First-principles data

- LaAuO2 [P63/mmc]: HSE06 electronic permittivity 4.38, lowest optical vibration at Γ 25 cm⁻¹, highest vibration at Γ, with the longitudinal shift 660 cm⁻¹
- CuNiMnO4 [Imma]: HSE06, on the structure from r2SCAN+U electronic permittivity 5.90
- CuZn2GaS4 [I-4]: r2SCAN electronic permittivity 6.26, lowest optical vibration at Γ 89 cm⁻¹, highest vibration at Γ, with the longitudinal shift 374 cm⁻¹, mean frequency of the polar vibrations 263 cm⁻¹
- spinel Na2WO4: r2SCANh electronic permittivity 2.68, lowest optical vibration at Γ 96 cm⁻¹, highest vibration at Γ, with the longitudinal shift 959 cm⁻¹
- zircon-type ScAsO4 [I41/amd]: r2SCAN electronic permittivity 3.84, lowest optical vibration at Γ 98 cm⁻¹, highest vibration at Γ, with the longitudinal shift 948 cm⁻¹, mean frequency of the polar vibrations 287 cm⁻¹
- BaCu2SnS4 [P3121]: r2SCAN electronic permittivity 7.83; vs experiment: BaCu2SnS4 (trigonal P31): electronic permittivity 4.8 (film, spectroscopic ellipsometry)
- CaCdF4 [I41/amd]: r2SCAN electronic permittivity 2.41
- Pb7SnTe8 [Fm-3m]: r2SCAN electronic permittivity 25.48
- pyrochlore Sm2Zr2O7: r2SCANh electronic permittivity 4.21, lowest optical vibration at Γ 44 cm⁻¹, highest vibration at Γ, with the longitudinal shift 774 cm⁻¹
- Na2LiTiF6 [P21/c]: HSE06, on the structure from r2SCAN+U electronic permittivity 2.05
- Tl2Te3O7 [P-1]: r2SCAN electronic permittivity 4.70, lowest optical vibration at Γ 25 cm⁻¹, highest vibration at Γ, with the longitudinal shift 776 cm⁻¹
- ScAlCO [P63mc]: r2SCAN electronic permittivity 7.02, lowest optical vibration at Γ 128 cm⁻¹, highest vibration at Γ, with the longitudinal shift 829 cm⁻¹
- Sc2In4O9 [P-3c1]: r2SCAN electronic permittivity 4.33, lowest optical vibration at Γ 76 cm⁻¹, highest vibration at Γ, with the longitudinal shift 651 cm⁻¹, mean frequency of the polar vibrations 311 cm⁻¹
- cubic K2Sn2O3: HSEsol electronic permittivity 4.49, lowest optical vibration at Γ 81 cm⁻¹, highest vibration at Γ, with the longitudinal shift 726 cm⁻¹
- Ba2HgO2I2 [C2/m]: HSEsol electronic permittivity 4.08, lowest optical vibration at Γ 54 cm⁻¹, highest vibration at Γ, with the longitudinal shift 629 cm⁻¹
- MgNiP2O7 [C2]: HSE06, on the structure from r2SCAN+U electronic permittivity 2.85